First-principles data

| Compound | Symmetry | System | Functional | Remark | Formation energy [eV per atom] | experimental value |
|---|---|---|---|---|---|---|
| platinum monogermanide | P6_3/mmc, hexagonal | - | MACE-MPA-0 (machine-learned potential) | - | -0.46 | PtGe (Pnma): formation enthalpy -91 kJ/mol, or -0.47 eV per atom (by direct synthesis calorimetry) |
| Re2Mo2S3Te5 | Pm | - | DFT (LDA) | doubtful: it includes the strain energy of another functional's geometry | -0.38 | - |
| Co2NiSn | F-43m | - | DFT-PBEsol | - | 0.04 | - |
| barium lead titanium oxide BaPbTi2O6 | P4mm, tetragonal | - | DFT-PBE | - | -2.67 | - |
| K1 O3 P1 Zn4 | P-6m2, hexagonal | - | DFT-PBE | - | -0.93 | - |
| S1 Se1 Sn1 | - | nanosheet | RPBE | - | -0.32 | - |
| cadmium lead silicide CdPbSi | P6_3/mmc, hexagonal | - | DFT-r2SCAN | - | 0.46 | - |
| Li-Mg-In compound Li2MgIn | Fm-3m, cubic | - | DFT-r2SCAN | - | -0.28 | - |
| Au2Ni3Sn2 | Cm | - | PET-OMat-S (machine-learned potential) | - | -0.10 | - |
| Ge11 Sn1 | Cm, monoclinic | - | revTPSS | doubtful: it includes the strain energy of another functional's geometry | 0.02 | - |
| cadmium mercury zinc sulfide CdHgZn2S4 | P3m1, trigonal | - | DFT-r2SCAN | doubtful: it includes the strain energy of another functional's geometry | -0.70 | - |
| F1 I1 Sr1 | P6_3/mmc, hexagonal | - | DFT-PBEsol | - | -2.92 | - |
| klockmannite cupric selenide | - | - | revTPSS | - | 0.00 | formation enthalpy -39.5 kJ/mol (α, 298.15 K, direct synthesis calorimetry) |
| Er-Co-Al compound ErCoAl | Amm2, orthorhombic | - | DFT-PBE | - | -0.40 | - |
| NbRu2Al | P4/mmm | - | SevenNet-l3i5 (machine-learned potential) | - | -0.54 | - |
| Al3 As8 B5 | P3m1, trigonal | - | PBE+D3(BJ) | - | 0.22 | - |